Computed values

trigonal MoVCSi (space group P3m1, no. 156) | MACE-MPA-0 (machine-learned potential) | K0: 176 GPa
cubic platinum (Pt) (space group Fm-3m, no. 225) | PBE | K0: 246 GPa; vs experiment: bulk modulus 277 GPa (298 K)
WNbS2Se2 (space group P3m1) | rev-vdW-DF2 | K0: 53 GPa
triclinic AlCsSiO4 (space group P1, no. 1) | SevenNet-l3i5 (machine-learned potential) | K0: 48 GPa; vs experiment: AlCsSiO4 (Pna21): bulk modulus 42 GPa (293 K, synchrotron powder diffraction to 10 GPa)